Simulation summary

Compound & Symmetry & System & Functional & Remark & Volume [Å³/atom] & measured \\
\hline
Na3As-type Li$_{3}$P & - & - & r²SCAN & - & 14.8 & volume = 14.63 Å³/atom (167 K, diffraction) \\
Au10CdSn & C2 & -1.5% biaxial strain in the (001) plane & GGA-PBE & - & 18.7 & - \\
rhombohedral Sc$_{2}$PbSnO$_{6}$ & R3 & - & GGA-PBEsol & - & 13.0 & - \\
MnP-type FeAs & - & +0.8% isotropic strain within the (001) plane & GGA-PBEsol & - & 13.0 & unstrained FeAs (Pnma): volume = 13.82 Å³/atom (diffraction) \\
tetragonal Sn$_{2}$GePb & P$\bar{4}$m2 & - & r²SCAN & - & 33.5 & - \\
monoclinic LiAu$_{7}$O$_{4}$ & C2/m & - & GGA-PBEsol & - & 16.4 & - \\
Li2Ga2Se3Te & P3m1 & - & PBE+D3(BJ) & - & 23.0 & - \\
hexagonal TaMoPt$_{2}$Se$_{8}$ & P$\bar{6}$m2 & uniaxial strain ∥ [1$\bar{1}$00]: +1.6% & r2SCAN+rVV10 & - & 21.8 & - \\
CuAu-I ordered InGaAs$_{2}$ & - & - & PET-MAD-S 1.6 (machine-learned potential) & - & 25.6 & - \\
orthorhombic BiInS$_{2}$Te & Imm2 & - & GGA-PBE & - & 39.2 & - \\
monoclinic Ga$_{2}$S$_{3}$ & Cc & - & DFT-LDA & - & 20.4 & volume = 21.34 Å³/atom (294 K, diffraction) \\
hexagonal BiGaO$_{3}$ & P6$_{3}$/mmc & under 3 GPa & PET-MAD-S 1.6 (machine-learned potential) & - & 13.2 & - \\
tetragonal Cu$_{2}$MnSnTe$_{4}$ & I$\bar{4}$2m & under 4 GPa & MACE-MPA-0 (machine-learned potential) & - & 27.7 & - \\
trigonal Sc$_{2}$Ge$_{2}$S$_{5}$ & P$\bar{3}$m1 & - & rev-vdW-DF2 & - & 20.7 & - \\
trigonal Cd$_{2}$STe & P3m1 & ordered P3m1 structure with 12% unlike-atom pairs & Stillinger-Weber (force field) & - & 29.1 & - \\
cubic CaF$_{2}$ & Fm$\bar{3}$m & - & GGA-PBEsol & - & 13.3 & volume = 13.59 Å³/atom (298 K, diffraction) \\
orthorhombic HfTiO$_{4}$ & Pmmn & under 5 GPa & GGA-PBE & - & 10.4 & - \\
InGaAsSb & P3m1 & - & PET-MAD-S 1.6 (machine-learned potential) & - & 28.7 & - \\
cubic AgCu$_{2}$Sb & F$\bar{4}$3m & - & r²SCAN & - & 16.6 & - \\
tetragonal K$_{2}$AgF$_{4}$ & I4/mmm & -0.75% isotropic strain within the (110) plane & r²SCAN & - & 17.3 & unstrained K2AgF4 (Cmce): volume = 17.95 Å³/atom (200 K, diffraction) \\
B2 AlRh & Pm$\bar{3}$m & - & r2SCAN+rVV10 & - & 13.1 & - \\
tetragonal Fe$_{3}$PtPd & P4mm & - & MACE-MPA-0 (machine-learned potential) & - & 13.6 & - \\
tetragonal Cs$_{2}$AuTlI$_{6}$ & P4/mmm & under 4 GPa & r²SCAN & - & 37.8 & - \\
monoclinic SiGe$_{5}$N$_{8}$ & Pm & +1.5% isotropic strain within the (010) plane & GGA-PBEsol & - & 12.5 & - \\
hexagonal AgMg$_{4}$As$_{3}$ & P$\bar{6}$m2 & - & GGA-PBEsol & - & 21.9 & - \\
orthorhombic Ag$_{5}$AuIn$_{2}$ & C222 & uniaxial strain ∥ [010]: -0.8% & PET-OMat-S (machine-learned potential) & - & 19.0 & - \\
tetragonal Cu$_{2}$MnPbTe$_{4}$ & I$\bar{4}$2m & under 4 GPa & MACE-MPA-0 (machine-learned potential) & - & 28.1 & - \\
monoclinic CdZn$_{4}$O$_{5}$ & Cm & -0.8% isotropic strain within the (001) plane & GGA-PBEsol & - & 12.5 & - \\
tetragonal Hf$_{3}$TiCN$_{3}$ & P4mm & -2% isotropic strain within the (110) plane & r²SCAN & - & 11.0 & - \\
orthorhombic CoWP & Pnma & - & GGA-PBE & - & 12.2 & - \\
monoclinic WP$_{2}$ & - & - & r²SCAN & - & 14.7 & volume = 14.60 Å³/atom (diffraction) \\
Na2Mn2AsSb & P4mm & -2.4% uniaxial strain along [110] & PET-OMat-S (machine-learned potential) & doubtful: it relaxed to a cell whose proportions differ from the given one's by over 8% & 20.1 & - \\